First-principles data

zinc-blende AlAs (space group F-43m), Ga substituting for Al, 1 in 27 by AM05 (remark: doubtful: it includes the strain energy of another functional's geometry) => substitution energy 0.19 eV
hexagonal diamond elemental silicon (space group #194), (11-20)-oriented surface, H-terminated 7.6 Å slab by DFT (LDA) => electron affinity 3.47 eV
N3 V1 Zr2 (space group #164), C_N (next to 3 V and 3 Zr), substituted fraction x = 1/12 by rev-vdW-DF2 (remark: doubtful) => density of states within about 0.4 eV of the Fermi level 0.441 states/eV per atom
hafnium silicon telluride, I_Te in a sheet, in-plane biaxial strain ε = +0.5%, substitution fraction 1/8 by WC (remark: doubtful) => work function 4.63 eV
CoWP (space group Pnma), (001) surface, 10.0 Å film by PET-OMat-S (machine-learned potential) => surface energy 2.32 J/m²
ordered Sc0.4In0.2Ga0.4N (space group #8) by PET-OMAD-S+D3(BJ) (machine-learned potential) => bulk modulus 196 GPa
wurtzite magnesium selenide (space group #186), (11-20)-oriented surface, thickness t = 6.3 Å by DFT-PBEsol => ionization potential 6.14 eV
Cu (space group Fm-3m), (001) surface, 7.1 Å film by PBE+D3(BJ) => density of states within about 0.2 eV of the Fermi level 0.311 states/eV per atom
thortveitite-type indium pyrosilicate by DFT-r2SCAN => calculated band gap 3.79 eV
Bi1 Lu1 O8 V2 (space group #82) by HSEsol => calculated band gap 3.49 eV
ordered NiGe0.5Si0.5 (space group #26), (010)-oriented surface, thickness t = 5.6 Å by DFT-PBEsol => mean distance to the nearest neighbour 2.262 Å, distance between the film's outermost nuclei 4.080 Å, shortest distance between two atoms 2.226 Å
silicon(IV) oxide (space group #1), B_Si (site 3 of 4), substituted fraction x = 1/8 by PET-OMat-S+D3(BJ) (machine-learned potential) => substitution energy 3.80 eV
InGaPAs (space group Cm), (010) surface, 10.3 Å film by DFT-PBE => mean distance to the nearest neighbour 2.450 Å, distance between the film's outermost nuclei 8.937 Å, shortest distance between two atoms 2.340 Å
ordered Sn0.5Ge0.5Te (space group #160), C_Ge (site 1 of 2), substituted fraction x = 1/8 by MACE-MPA-0 (machine-learned potential) => substitution energy 4.05 eV
Ga1 Li2 P1 Te1 (space group #123), (110)-oriented surface, thickness t = 5.0 Å by DFT-PBE (remark: doubtful) => density of states within about 0.2 eV of the Fermi level 0.522 states/eV per atom
zinc metagermanate ilmenite, neutral F_i, 40-atom supercell by DFT-PBEsol => calculated widest gap near the Fermi level 2.058 eV, calculated gap between filled and empty levels 0.000 eV
Ge1 S2 Sb2 Te2 (space group #160), neutral V_S (6-fold site), 28-atom supercell by DFT (LDA) => calculated gap between filled and empty levels 0.000 eV
HfTaSi4 (space group P21/m) by PET-MAD-S 1.6 (machine-learned potential) => bulk modulus 147 GPa
Ge1 Ni1 Pd1 Si1 (space group #31), (100)-oriented surface, thickness t = 5.2 Å by DFT (LDA) => density of states within about 0.2 eV of the Fermi level 0.420 states/eV per atom
calcium fluoride hydride (space group #216) by PBE+D3(BJ) => calculated smallest direct gap 5.076 eV
Ge1 Si1 W1 (space group #42) by MACE-MPA-0 (machine-learned potential) => shear modulus (Hill average) 157.4 GPa, Young's modulus (Hill average) 383.7 GPa, Poisson's ratio (Hill average) 0.219, longitudinal speed of sound in a polycrystal 6.316 km/s, transverse speed of sound in a polycrystal 3.789 km/s, elastic Debye temperature 513.3 K
zirconium trialuminide (space group #12), Hf_Zr, substituted fraction x = 1/8 by AM05 (remark: doubtful: it includes the strain energy of another functional's geometry) => substitution energy 0.38 eV
lithium tetrathiophosphate (space group #121) by HSEsol => calculated band gap 3.87 eV
Ge3Si3N8 (space group P-6), neutral Si-on-Ge antisite, 28-atom cell by WC => calculated widest gap near the Fermi level 3.300 eV, calculated gap between filled and empty levels 3.300 eV
Ta2ZnS4 (space group P-3m1), Ni substituting for Zn, 1 in 4 by MS2 => net spin moment of the cell 1.364 μB, largest spin moment on one atom 0.933 μB
orthorhombic disilver selenide, (100)-oriented surface, thickness t = 4.5 Å by DFT-PBEsol => mean distance to the nearest neighbour 2.524 Å, distance between the film's outermost nuclei 3.532 Å, shortest distance between two atoms 2.490 Å
As1 Ir2 S2 Sb1 (space group #4), (001)-oriented surface, thickness t = 5.9 Å by PET-MAD-S 1.6 (machine-learned potential) => surface energy 1.22 J/m²
Rh2Sn (space group Pnma), (010) surface, 4.2 Å film by DFT-r2SCAN => density of states within about 0.2 eV of the Fermi level 0.932 states/eV per atom
CuAu-ordered AlGaN2 (space group P-4m2), neutral N vacancy, 32-atom cell by DFT-r2SCAN => calculated widest gap near the Fermi level 2.381 eV, calculated gap between filled and empty levels 0.242 eV
La3SiI5 (space group P-1) by PET-MAD-S 1.6 (machine-learned potential) => volume 41.6 Å³ per atom
cadmium dichloride (space group #166), 2D sheet, 5-layer by r2SCAN+D4 => calculated band gap 4.26 eV [measured: bulk CdCl2 (R-3m): band gap = 6.4 eV (single crystal, near-normal-incidence reflectance)]
Ge3 Ir1 La1 (space group #107), neutral Ir_Ge (4-fold site), 25-atom supercell, referenced to the pure elements by RPBE (remark: doubtful: it includes the strain energy of another functional's geometry) => defect formation energy 0.76 eV